DFT results

compound & space group & case & functional & remark & result & expt. \\
\hline
tetragonal MgAg$_{2}$SnSe$_{4}$ (magnesium silver tin selenide) & I-42m & point defect Si$_\text{Sn}$, 1-in-4 replacement & HSE & - & calculated widest gap near the Fermi level 1.177 eV; calculated gap between filled and empty levels 1.177 eV & - \\
trigonal silver fulminate (AgNCO) & R-3 & Cu substituting for Ag, 1 in 6 & DSH & - & calculated widest gap near the Fermi level 5.631 eV; calculated gap between filled and empty levels 5.631 eV & - \\
Mg2SiO4 & Fd-3m & Te substituting for Si, 1 in 8 & HSE & - & calculated widest gap near the Fermi level 4.199 eV; calculated gap between filled and empty levels 4.199 eV & undoped Mg2SiO4 (forsterite, Pnma): optical gap 7.5 eV (single crystal, onset of absorption, possibly excitonic, band gap may be higher, optical transmission) \\
ferroelectric LiNbO3 & R3c & Ca substituting for Nb, 1 in 8 & HSE & doubtful & calculated widest gap near the Fermi level 2.482 eV & undoped LiNbO3 (R3c): band gap 4.09 eV (UV absorption edge) \\
monoclinic CaFeOSe & P2$_{1}$ & neutral point defect V$_\text{Se}$, simulation box of 32 atoms & EV93 & - & calculated widest gap near the Fermi level 0.889 eV; calculated gap between filled and empty levels 0.889 eV & CaFeOSe (Pnma): optical gap 1.83 eV (taking the gap as indirect, at room temperature, by optical absorption, on a single crystal) \\
rhombohedral Sc$_{3}$InS$_{6}$ (scandium indium sulfide) & R3 & - & DD-RSH-CAM & - & calculated widest gap near the Fermi level 2.785 eV; calculated gap between filled and empty levels 2.785 eV & - \\
CsScHgF6 & P312 & neutral Ne interstitial, 27-atom cell & HSE & - & calculated widest gap near the Fermi level 5.439 eV; calculated gap between filled and empty levels 5.439 eV & - \\
6H-zinc sulphide & - & point defect Te$_\text{Zn}$ (site 2 of 3), 1-in-24 replacement & HSE & - & calculated widest gap near the Fermi level 1.586 eV; calculated gap between filled and empty levels 1.586 eV & undoped ZnS (6H, P63mc): band gap 3.84 eV \\